Within SevenNet-l3i5 (machine-learned potential), BaB₁₂Si (P4/mmm) is found to have a mean atomic volume of 10.6 Å3/atom. YCd₄AsO₄ (P4/mmm) was studied in DFT (PBE), where its E_form equals -1.24 eV/atom. TiVCSi (R3m) (at 6 GPa) was studied in DFT (PBE), where its density of states N(E) averaged over approximately EF ± 0.2 eV equals 0.789 states/eV per atom and its ⟨vF⟩ equals 2.824 10⁵ m/s. Within PET-OMAD-S+D3(BJ) (machine-learned potential), CsKSe (F-43m) is found to have an E_form of -1.10 eV/atom. dicalcium nitride hydride (Ca₂NH) (P3̄m1) (on the lattice of Ca2NF) was studied in DFT (PBE), where its theoretical E_gap equals 1.73 eV. 1T-HfS2 (P-3m1) (-3.6% biaxial strain in the (0001) plane, other dimensions held) was studied in PBE+D3(BJ), where its energy relative to the unstrained structure equals 33.31 meV per atom and its avg. in-plane stress (+ = tension) equals -7.263 GPa. Within DFT (r2SCAN), a nanosheet of VSnS₄ is found to have a net spin moment of 0.17 μB per atom. Within DFT (r2SCAN), BiSe₃ (R3m) is found to have a theoretical E_gap of 0.00 eV. Within DFT (PBE), ordered PdNiGe₀.₅Si₁.₅ (Pm) (-1.5% uniaxial strain along [001]) is found to have a lattice parameter along the a axis of 5.482 Å, a lattice parameter b of 3.481 Å, a unit-cell parameter c of 5.874 Å, a volumetric mass density of 7.216 g/cm³, a mean NN distance of 2.353 Å and a shortest bond length from Ge to its first coordination sphere of 2.416 Å. Within PET-OMat-S (machine-learned potential), ordered Sb₀.₅P₁.₅AsGa₂ (R3m) is found to have an E_form of -0.19 eV/atom. ordered In₀.₅Al₀.₅P₀.₅As₀.₅ (Pmm2) (at 0.5 GPa) was studied in DFT (PBE), where its longest Al–X distance (X = first-shell neighbor) equals 2.478 Å and its volume change equals -0.768 %. Within DFT (PBE), Ti₃CuAl₂ (P2/m) (+6.75% shear strain between [001] and [010]) is found to have a density of states N(E) averaged over approximately EF ± 0.4 eV of 0.957 states/eV per atom. Experiment gives VNi3 (D022, I4/mmm) at ambient pressure a = 3.542, c = 7.173 Å. Within DFT (PBEsol), D022 VNi3 (I4/mmm) (at 6 GPa) is found to have a lattice parameter along the a axis of 3.459 Å, a unit-cell parameter c of 7.064 Å, a volumetric mass density of 8.922 g/cm³ and a mean NN distance of 2.446 Å. YIn2N3 (P-3m1) was studied in MACE-MPA-0 (machine-learned potential), where its VRH shear modulus G equals 79.32 GPa, its Young's modulus E in the Hill approximation equals 202.1 GPa, its elastic stiffness coefficient c11 equals 273.4 GPa, its elastic stiffness coefficient c12 equals 98.46 GPa, its elastic stiffness coefficient c13 equals 77.82 GPa and its elastic stiffness coefficient c33 equals 287.4 GPa. In the lab, unstrained Ni3Pb2Se2 (R-3m) shows a volume of 18.59 Å³/atom (diffraction). Ni₃Pb₂Se₂ shandite (-1.5% biaxial strain in the (10-10) plane) was studied in DFT (PBE), where its mean atomic volume equals 19.6 Å3/atom. ordered Sc₀.₈₇₅In₀.₁₂₅N (Cmmm) was studied in DFT (PBE) (remark: doubtful: the gap is so narrow that the bands may be inverted), where its effective mass of electrons equals 0.24 m_0. In experiments on MgGeN2 (Pna21), the band gap is 4.28 eV (film, optical transmittance). magnesium germanium nitride (MgGeN₂) (P3m1) was studied in DFT (PBE), where its theoretical E_gap equals 0.27 eV. Measurements on unstrained Sr2Fe2OS2F2 (I4/mmm) find an ordered moment of 3.3 μB (for Fe, 12 K, neutron powder diffraction). Within revTPSS, Sr2Fe2OS2F2 (I4/mmm) (+1% uniaxial strain along [100]) is found to have a density of states N(E) averaged over approximately EF ± 0.2 eV of 0.319 states/eV per atom, a spin polarization around the Fermi energy of -56.30 % and a maximum local spin moment of 3.469 μ_B. AuBiTe₂ (P3m1) was studied in DFT (PBE), where its mean atomic volume equals 38.1 Å3/atom. Within HSE06@PBE, ordered AgTa₀.₅Nb₀.₅O₃ (R3) (+1.2% biaxial strain in the (0001) plane) is found to have a theoretical minimum direct band gap of 3.867 eV. 3R-niobium disulphide (+2.25% shear strain between [0001] and [11-20]) was studied in vdW-DF-cx, where its density of states N(E) averaged over approximately EF ± 0.2 eV equals 0.862 states/eV per atom and its ⟨vF⟩ equals 2.515 10⁵ m/s. Within DFT (PBE), chalcopyrite magnesium silicon nitride (I4̄2d) is found to have a frequency of the lowest Γ-point optical mode (negative values denote imaginary frequencies) of 290.6 cm^-1, an ε∞ (isotropic average) of 4.451, a static refractive index n(0) averaged over directions of 2.110 and an optical anisotropy Δn (ne − no) of 0.073. LaHg₂ (P6/mmm) was studied in PET-OMat-S (machine-learned potential), where its frequency of the lowest Γ-point optical mode (negative values denote imaginary frequencies) equals 33.74 cm^-1. ordered Hf₀.₅Zr₀.₅MoN₂ (P6̄m2) (+2% biaxial strain in the (0001) plane) was studied in DFT (PBE), where its lattice parameter along the a axis equals 3.024 Å, its unit-cell parameter c equals 23.16 Å, its volumetric mass density equals 9.377 g/cm³, its mean NN distance equals 2.230 Å, its shortest bond length from Hf to its first coordination sphere equals 2.325 Å and its longest Hf–X distance (X = first-shell neighbor) equals 2.327 Å.